Calculated properties

Formula	Symmetry	System	experimental value	Theory	Remark	Result
GeSiN2O	Cm	neutral Kr interstitial, under -2.25% of biaxial strain in the (100) plane (on the ordered crystal's own axes), 30-atom cell	-	GGA-PBEsol	-	largest displacement magnitude among host-lattice atoms 0.363 Å
CuAuSn	-	(001) film, about 13 Å thick, with Sb for the outermost Sn	-	WC	doubtful	density of states within about 0.2 eV of the Fermi energy 0.502 states/eV per atom
lanthanum yttrium oxide (001)	C2/m	22.9 Å film	-	r²SCAN	-	E$_{vac}$ − E$_{VBM}$ 5.23 eV
monoclinic sodium hydroxide (010)	-	6.7 Å film	-	GGA-PBEsol	-	electron affinity 1.44 eV
α-tin monoselenide	Pnma	sheet, 4 layers	SnSe (orthorhombic (GeS-type, Pnma)): electron affinity = 4.03 eV ((100) face, photoemission plus optical absorption)	HSE06@PBE	-	electron affinity 3.52 eV
Cs4HFI2	Cmmm	-	-	BLYP	-	calculated band gap E$_g$ 2.88 eV
beta-Zr$_2$N$_2$S (11$\bar{2}$0)	-	3.6 Å film	-	r²SCAN	doubtful: it includes the strain energy of another functional's geometry	specific surface energy 1.44 J/m2
Ga$_3$NSb$_2$ (100)	I$\bar{4}$m2	3.9 Å film	-	r²SCAN	-	specific surface energy 0.30 J/m2